In the lab, HfN (Fm-3m) shows a volume of 11.53 Å³/atom (diffraction). PBE gives B1 hafnium(III) nitride a V/N of 12 Å3/atom.